Calculated properties

1. Bi<sub>7</sub>C<sub>12</sub>Fe<sub>8</sub>La<sub>21</sub>(100) surface [Fm-3m, No. 225], top layer 2 C, then 4 La and, on the other side, top layer La<sub>5</sub>Bi<sub>5</sub>, then 2 C: r²SCAN mean surface energy 0.82 J/m², mean tensile surface stress averaged over directions 1.0 N/m
2. lanthanum copper oxysulfide(101) surface [P4/nmm, No. 129], top layer La, then CuO, from the bulk band edges: r²SCAN ionization energy 2.68 eV
3. STO [Imma, No. 74], Ti-site Ni, Δμ at the growth limit of lowest defect ΔH<sub>f</sub>: r²SCAN with HSE06 band edges (remark: further charges may be stable; By its imaginary polar vibration the perfect crystal would distort at 0 K, and these numbers are for the undistorted form) formation energy with Fermi level at valence band top (charge 0) 0.68 eV, formation energy with Fermi level at valence band top (charge -1) 2.16 eV, formation energy with Fermi level at valence band top (charge -2) 3.54 eV
4. MnFe3 [P63/mmc], (0001) surface, ending in MnFe3 over MnFe3: r²SCAN moment within spheres of topmost atoms (Mn) 4.15 μB, moment within spheres of topmost atoms (Fe) 2.70 μB
5. K4CdCl6 [R-3c], (10-11) surface, ending in Cl over half a plane of K and K, from the bulk band edges: r²SCAN+rVV10 ionization energy 6.25 eV
6. Mg<sub>2</sub>S<sub>3</sub>Zn [Cc, No. 9], interstitial Mg: HSE06 (remark: further charges may be stable) transition level above valence band (+2/0) 3.00 eV, transition level below conduction band (+2/0) 1.10 eV
7. zinc-blende indium(III) phosphide, Cu at an interstitial site, Δμ at the growth limit of lowest defect ΔH<sub>f</sub>: r²SCAN+rVV10 with HSE06 band edges formation energy with Fermi level in mid gap 1.02 eV
8. CuRb<sub>2</sub>Se<sub>4</sub>Ta [Fddd, No. 70], Cu vacancy: r²SCAN+rVV10 with HSE06 band edges (remark: further charges may be stable) unpaired electrons (charge 0) 1, unpaired electrons (charge -1) 0.00
9. Sc<sub>8</sub>Se(10-10) surface [P-62m, No. 189], top layer half a layer of Sc<sub>2</sub>Se, then Sc: r²SCAN surface energy 1.24 J/m2
10. Ca4GeP4 [P42/nmc], Ca on Ge's site: r²SCAN with HSE06 band edges (remark: further charges may be stable) transition level above valence band (+2/0) 0.30 eV, transition level below conduction band (+2/0) 0.50 eV, transition level above valence band (0/-2) 0.42 eV, transition level below conduction band (0/-2) 0.38 eV
11. CN<sub>3</sub>Ti<sub>4</sub> [Pm-3m, No. 221], dilute limit of Te doping: r²SCAN (remark: it replaces N; with a chemical potential of -2.98 eV for the replaced atom) heat of solution from its element 6.72 eV
12. Bi<sub>3</sub>In<sub>5</sub>S<sub>12</sub> [C2/m, No. 12], interstitial S: r²SCAN with HSE06 band edges (remark: further charges may be stable) emission width at 300 K (electron capture at charge +1) 0.28 eV
13. bixbyite indium(III) oxide [Ia-3, No. 206], In vacancy: HSE06 net spin moment (charge 0) 1 μB, net spin moment (charge -3) 0 μB
14. zinc-blende ZnS, Zn-site Cu, Δμ at the growth limit of lowest defect ΔH<sub>f</sub>: r²SCAN with HSE06 band edges (remark: further charges may be stable) formation energy with Fermi level in mid gap 0.08 eV
15. HfS<sub>3</sub>Sn [Pnma, No. 62], neutral S vacancy, 4c position, (x, y, z) = (0.27, 0.25, 0.22), sulfur-rich environment: r²SCAN+rVV10 defect formation energy 2.90 eV
16. GeSiS3 [P21/c], (100) surface, ending in S over Si: r²SCAN+rVV10 outer atoms move out from slab middle (S) 0.02 Å
17. BaV(PO4)2 [C2/m], (100) surface, ending in O over O: r²SCAN+U moment within spheres of topmost atoms (V) 0.80 μB
18. AuBiOTe(102) surface [P4/nmm, No. 129], top layer AuO, then Te: r²SCAN outer atoms move out from slab middle (O) -0.33 Å, outer atoms move out from slab middle (Au) -1.22 Å
19. rock-salt scandium bismuthide(100) surface [Fm-3m, No. 225], top layer ScBi, then ScBi: r²SCAN+rVV10 tensile surface stress averaged over directions 1.3 N/m
20. gadolinium gallium garnet (Gd<sub>3</sub>Ga<sub>5</sub>O<sub>12</sub>): r²SCAN volume 11.8 Å³/atom; vs measured: volume 11.87 Å³/atom (diffraction)
21. BaMgF4 [Cmc21], neutral F vacancy, site 4a at 0 0.33 0.77, F-rich: r²SCAN defect formation energy 6.91 eV
22. YFe4Ge2 [P42/mnm], neutral Ge vacancy, Ge-rich: r²SCAN unrelaxed formation energy 2.69 eV, change of net moment 1.3 μB
23. InSiO3 [P-31m], (10-10) surface, ending in 2 O over Si: r²SCAN surface energy 0.96 J/m2
24. calcium thiogallate [Fddd, No. 70], Ga-site Ni, lattice site 32h, frac. coords 0.12 0.26 0.75, in the growth limit where the defect forms most readily: r²SCAN with HSE06 band edges formation energy with Fermi level at valence band top (charge +1) 0.76 eV, formation energy with Fermi level at valence band top (charge -1) 2.62 eV, formation energy with Fermi level at valence band top (charge -2) 5.92 eV, formation energy with Fermi level at valence band top (charge -3) 10.04 eV